Computed values

Calculations on Ca2CoFeO6 (P-1) with HSE yield a theoretical band gap of 0.16 eV.
With r²SCAN, we obtain for LaNi$_4$Pd (Cmmm) a principal EFG component V$_{zz}$ at the La site of 8.26 ×10²¹ V/m², a (V$_{xx}$ − V$_{yy}$)/V$_{zz}$ at the La site of 0.04, an absolute value of eQV_zz/h at the lanthanum nucleus of 41.2 MHz, a highest ν$_{NQR}$(La) of 8.82 MHz, a principal EFG component V$_{zz}$ at the Pd site of -13.0 ×10²¹ V/m² and a (V$_{xx}$ − V$_{yy}$)/V$_{zz}$ at the Pd site of 0.66.
With r²SCAN+rVV10, we obtain for Eu$_{11}$Zn$_6$As$_{12}$ (C2/m) a cell volume per atom of 23.9 Å3/atom. Experimentally, Eu11Zn6As12 (C2/m) has a volume of 25.09 Å³/atom (200 K, diffraction).
Calculations on Zr2ZnSi (Amm2) with r²SCAN yield a stiffness matrix element C$_{44}$ of 80.6 GPa, a stiffness matrix element C$_{55}$ of 79.3 GPa and a stiffness matrix element C$_{66}$ of 137 GPa.